Q: What does HSE06 hybrid DFT give for LaGaOS<sub>2</sub> [Pbcm, No. 57]?
A: The calculated minimum direct band gap is 3.08 eV and the calculated band gap with SOC is 3.04 eV.
As measured, it has a band gap of 3.0 eV (diffuse reflectance).

Task: estimate the HSE06 hybrid DFT result for Cu<sub>2</sub>ZnSiSe<sub>2</sub>S<sub>2</sub> [C2, No. 5].
Answer: calculated minimum direct band gap 2.45 eV, calculated band gap with SOC 2.41 eV, density ρ 4.62 g/cm³ and energy relative to the most stable decomposition products 8 meV atom⁻¹

Q: What does HSE06 hybrid DFT give for Ag<sub>2</sub>SnTe<sub>2</sub>S [Cmc2<sub>1</sub>, No. 36]?
A: The calculated minimum direct band gap is 0.66 eV.

Task: estimate the HSE06 hybrid DFT result for 4H-ZnS.
Answer: calculated minimum direct band gap 3.32 eV, density ρ 4.05 g/cm³ and energy relative to the most stable decomposition products -603 meV atom⁻¹
As measured, it has a band gap of 3.85 eV (4H). As measured, ZnS (hexagonal, P63mc) has a density of 4.09 g/cm³.

Q: What does HSE06 hybrid DFT give for K<sub>2</sub>SnO<sub>2</sub> [P-1, No. 2]?
A: The calculated minimum direct band gap is 2.22 eV.

Q: What does HSE06 hybrid DFT give for Mg<sub>3</sub>TeO<sub>6</sub> [R-3, No. 148]?
A: The calculated minimum direct band gap is 5.47 eV.

Task: estimate the HSE06 hybrid DFT result for Sc<sub>2</sub>In<sub>4</sub>O<sub>9</sub> [P-3c1, No. 165].
Answer: calculated minimum direct band gap 4.19 eV, density ρ 6.21 g/cm³ and energy relative to the most stable decomposition products 43 meV atom⁻¹

Task: estimate the HSE06 hybrid DFT result for ZnTa2O6 [Pbcn].
Answer: calculated minimum direct band gap 4.78 eV, calculated band gap with SOC 4.67 eV, density ρ 8.50 g/cm³ and energy relative to the most stable decomposition products -5 meV atom⁻¹
Experimentally, ZnTa2O6 (Pbcn) has a band gap of 4.36 eV.

Q: What does HSE06 hybrid DFT give for KLiBaZnF6 [F-43m]?
A: The calculated minimum direct band gap is 8.29 eV.

Q: What does r2SCAN0 give for forsterite (Mg<sub>2</sub>SiO<sub>4</sub>) [Pnma, No. 62]?
A: The calculated minimum direct band gap is 8.07 eV, the density ρ is 3.29 g/cm³ and the energy relative to the most stable decomposition products is -26 meV atom⁻¹.
Experiment gives it a band gap of 8.7 eV (forsterite, 300 K, normal-incidence specular reflectance) and a density of 3.2 g/cm³ (forsterite, specific gravity).

Task: estimate the HSE06 hybrid DFT result for defect chalcopyrite CdGa<sub>2</sub>S<sub>4</sub>.
Answer: calculated minimum direct band gap 3.31 eV and calculated band gap with SOC 3.28 eV
In the lab, CdGa2S4 (I-4) shows a smallest direct gap of 3.44 eV (optical absorption) and a band gap of 3.58 eV (300 K).

Q: What does HSE06+D3 give for AlSbO3 [R-3]?
A: The calculated minimum direct band gap is 4.67 eV, the calculated band gap with SOC is 3.67 eV, the density ρ is 4.91 g/cm³ and the energy relative to the most stable decomposition products is 8 meV atom⁻¹.

Task: estimate the HSE06+D3 result for Ba<sub>5</sub>Ti<sub>2</sub>N<sub>6</sub> [P-1, No. 2].
Answer: calculated minimum direct band gap 2.57 eV, density ρ 5.84 g/cm³ and energy relative to the most stable decomposition products -42 meV atom⁻¹

Q: What does HSE06 hybrid DFT give for ZnAlSbTe [Pca21]?
A: The calculated minimum direct band gap is 2.00 eV.

Task: estimate the HSE06 hybrid DFT result for Ge<sub>3</sub>Ir<sub>2</sub>Te<sub>3</sub> [R-3, No. 148].
Answer: calculated minimum direct band gap 1.25 eV

Q: What does HSE06 hybrid DFT give for Li<sub>2</sub>HfP<sub>2</sub> [P-3m1, No. 164]?
A: The calculated minimum direct band gap is 1.36 eV and the calculated band gap with SOC is 0.06 eV.

Task: estimate the HSE06 hybrid DFT result for CaZrGeO<sub>5</sub> [P-1, No. 2].
Answer: calculated minimum direct band gap 5.64 eV and calculated band gap with SOC 5.63 eV

Q: What does HSE06 hybrid DFT give for β-Y<sub>2</sub>Si<sub>2</sub>O<sub>7</sub>?
A: The calculated minimum direct band gap is 6.60 eV.

Q: What does HSE06 hybrid DFT give for NdInO<sub>3</sub> [Pnma, No. 62] (remark: 4f levels left out)?
A: The calculated minimum direct band gap is 4.24 eV and the calculated band gap with SOC is 4.23 eV.
Experiment gives it a band gap of 4.13 eV (orthorhombic perovskite, ceramic, diffuse reflectance spectroscopy) and an optical gap of 4.13 eV (powder, diffuse reflectance).

Task: estimate the HSE06 hybrid DFT result for TiSnO<sub>4</sub> [P-42<sub>1</sub>m, No. 113].
Answer: calculated minimum direct band gap 3.53 eV, calculated band gap with SOC 3.53 eV, density ρ 5.72 g/cm³ and energy relative to the most stable decomposition products 52 meV atom⁻¹

Q: What does HSE06 hybrid DFT give for Cd2SiO4 [Pnma]?
A: The calculated minimum direct band gap is 3.35 eV, the density ρ is 5.73 g/cm³ and the energy relative to the most stable decomposition products is -18 meV atom⁻¹.

Q: What does HSE06 hybrid DFT give for ZrSnO4 [Cmmm]?
A: The calculated minimum direct band gap is 3.94 eV and the calculated band gap with SOC is 3.94 eV.

Q: What does HSE06 hybrid DFT give for Mg3Te2Se [R-3m]?
A: The calculated minimum direct band gap is 2.36 eV.

Task: estimate the HSE06 hybrid DFT result for HgGa<sub>2</sub>GeAs<sub>4</sub> [I-42m, No. 121].
Answer: calculated minimum direct band gap 0.55 eV and calculated band gap with SOC 0.41 eV

Q: What does r2SCANh give for Ba<sub>2</sub>BiScO<sub>6</sub> [Fm-3m, No. 225]?
A: The calculated minimum direct band gap is 3.43 eV, the density ρ is 7.11 g/cm³ and the energy relative to the most stable decomposition products is -103 meV atom⁻¹.

Task: estimate the HSE06 hybrid DFT result for Sr<sub>3</sub>Ga<sub>2</sub>O<sub>6</sub> [R3, No. 146].
Answer: calculated minimum direct band gap 4.55 eV

Task: estimate the HSE06 hybrid DFT result for ordered Mg<sub>0.2</sub>Zn<sub>0.8</sub>O [Cm, No. 8].
Answer: calculated minimum direct band gap 2.95 eV, density ρ 5.10 g/cm³ and energy relative to the most stable decomposition products 16 meV atom⁻¹
When Mg0.2Zn0.8O (alloy, Fm-3m) is measured, the smallest direct gap is 4.73 eV (film, abstract says band gap).

Q: What does HSE06 hybrid DFT give for Pb<sub>2</sub>Y<sub>2</sub>O<sub>7</sub> [Fd-3m, No. 227]?
A: The calculated minimum direct band gap is 2.30 eV.

Task: estimate the HSE06 hybrid DFT result for AgCdGaTe<sub>3</sub> [Cm, No. 8].
Answer: calculated minimum direct band gap 0.71 eV

Q: What does r2SCAN meta-GGA give for LiCd2InSe4 [Cm]?
A: The calculated minimum direct band gap is 1.23 eV.

Q: What does HSE06 hybrid DFT give for ordered Ga<sub>0.5</sub>Al<sub>0.5</sub>As<sub>0.5</sub>P<sub>0.5</sub> [R3m, No. 160]?
A: The calculated minimum direct band gap is 2.18 eV.

Task: estimate the r2SCAN+rVV10 result for Ta<sub>2</sub>Mo<sub>2</sub>O<sub>11</sub> [R-3m, No. 166].
Answer: calculated minimum direct band gap 3.10 eV